Computed values

NaSrP (space group F-43m) by r2SCAN meta-GGA => volume 29.1 Å³/atom
nickel tantalum silicide (Ni2TaSi) (space group P6_3/mmc) by DFT (PBEsol) => volume 12.6 Å³/atom
Sr5Pt2Zn5 (space group C2/m) by r2SCAN meta-GGA => volume 27.3 Å³/atom
ordered NiGe0.75Si0.25 (space group P2_1/m) by r2SCAN meta-GGA => volume 12.9 Å³/atom
Gd2MgO2Se2 (space group R-3m) by r2SCAN meta-GGA => volume 18.8 Å³/atom
GeAs2O7 (space group P2_1) by r2SCAN meta-GGA => volume 13.2 Å³/atom
Al3PSe3 (space group Pmm2) by r2SCAN+rVV10 => volume 23.4 Å³/atom
zinc indium gallium sulfide (ZnInGaS4) (space group I-4) by r2SCAN+rVV10 => volume 22.0 Å³/atom
Li3CuAl2O4F2 (space group P-3m1) by r2SCAN meta-GGA => volume 9.1 Å³/atom
CaGaGeN3 (space group Cc) by HSE06 hybrid DFT => volume 12.9 Å³/atom
Sc9Zr4Re23 intermetallic (space group P31m) by r2SCAN meta-GGA => volume 17.4 Å³/atom
Hf(CN2)2 (space group R-3) by r2SCAN meta-GGA => volume 14.8 Å³/atom
bixbyite Al2O3 (space group Ia-3) by DFT (PBEsol) => volume 8.8 Å³/atom; vs experiment: Al2O3 (R-3c): volume 8.50 Å³/atom (diffraction)
Cr16SiB15 (space group Amm2) by DFT (PBEsol) => volume 8.4 Å³/atom
iron boride (FeB) (space group Pnma) by r2SCAN meta-GGA => volume 8.1 Å³/atom
scandium molybdenum bromide (Sc7MoBr12) (space group R-3) by r2SCAN+rVV10 => volume 27.1 Å³/atom
Li2La3AlTa2O12 (space group I41/acd) by HSE06 hybrid DFT => volume 12.9 Å³/atom
potassium mercury iodide (KHg2I) (space group Cmcm) by r2SCAN+rVV10 => volume 34.9 Å³/atom
TiVSbO6 (space group Pca2_1) by r2SCAN+U => volume 10.7 Å³/atom
CuMoSBr (space group P63/m) by r2SCAN meta-GGA => volume 23.7 Å³/atom
BaNd2Ir2H12Te (space group P-3m1) by r2SCAN meta-GGA => volume 12.9 Å³/atom
lanthanum actinium gallium nitride (LaAc2GaN3) (space group R-3m) by r2SCAN meta-GGA => volume 22.2 Å³/atom
ordered ZnIn0.5Al1.5Se4 (space group P1) by r2SCAN+rVV10 => volume 24.6 Å³/atom
MgTiRuPt intermetallic (space group F-43m) by r2SCAN meta-GGA => volume 14.8 Å³/atom
Ru3RhSi4 (space group Im-3m) by r2SCAN meta-GGA => volume 12.5 Å³/atom
Ca2Y2HfSi3O13 (space group P-1) by r2SCAN+rVV10 => volume 11.7 Å³/atom
Ba2Ac3AsS4 (space group I4/mmm) by r2SCAN meta-GGA => volume 31.1 Å³/atom
SrY3Si4 (space group Imm2) by r2SCAN+rVV10 => volume 22.9 Å³/atom
BiIF2 (space group P-3m1) by r2SCAN+rVV10 => volume 22.8 Å³/atom
lithium iron oxide (LiFeO2) (space group P6_3mc) by HSE06 hybrid DFT => volume 9.1 Å³/atom
CaLa15ThIr15O48 (space group P1) by r2SCANh => volume 12.7 Å³/atom
lead oxide (PbO) (space group Aem2) by r2SCAN+rVV10 => volume 18.7 Å³/atom; vs experiment: PbO (P4/nmm): volume 19.68 Å³/atom (77 K, diffraction)